Calculated properties

[DFT-r2SCAN] CuScNb7TcO21 (P1): bulk modulus = 204 GPa
[DFT-r2SCAN] Pd3Sn2Ge (P21/c): bulk modulus = 115 GPa
[DFT-r2SCAN] CoOs3Si6 (P-4c2): bulk modulus = 228 GPa
[DFT-r2SCAN] scandium molybdenum germanide ScMoGe (Pnma): bulk modulus = 143 GPa
[DFT-r2SCAN] La2Pd8Si3As2 (Cmce): bulk modulus = 123 GPa
[r2SCAN+U] gallium ferrite (FeGaO3) (P21/m): bulk modulus = 171 GPa; vs observed: FeGaO3 (R3c): bulk modulus = 223 GPa (powder, synchrotron X-ray diffraction in a diamond anvil cell)
[r2SCAN+rVV10] ordered Ga0.5Al0.5Cl3 (P-31m): bulk modulus = 22 GPa
[r2SCAN+rVV10] potassium bismuth sulfide K4Bi2S (C2/m): bulk modulus = 19 GPa
[DFT-r2SCAN] LuMnSi2 (C2/m): bulk modulus = 100 GPa
[r2SCAN+rVV10] CuAu-ordered InGaSb2 (P-4m2): bulk modulus = 50 GPa
[DFT-r2SCAN] sodium zirconium oxide NaZr2O2 (R-3m): bulk modulus = 114 GPa
[DFT-r2SCAN] strontium yttrium zirconium nitride SrY2Zr6N9 (R-3m): bulk modulus = 214 GPa
[DFT-r2SCAN] LiBC8 (C2/m): bulk modulus = 133 GPa
[DFT-r2SCAN] NaBe2AlO4 (R-3m): bulk modulus = 178 GPa
[DFT-r2SCAN] Ba16GdSc15O40 (Pm): bulk modulus = 106 GPa
[DFT-r2SCAN] ZrCuSi (Pnma): bulk modulus = 156 GPa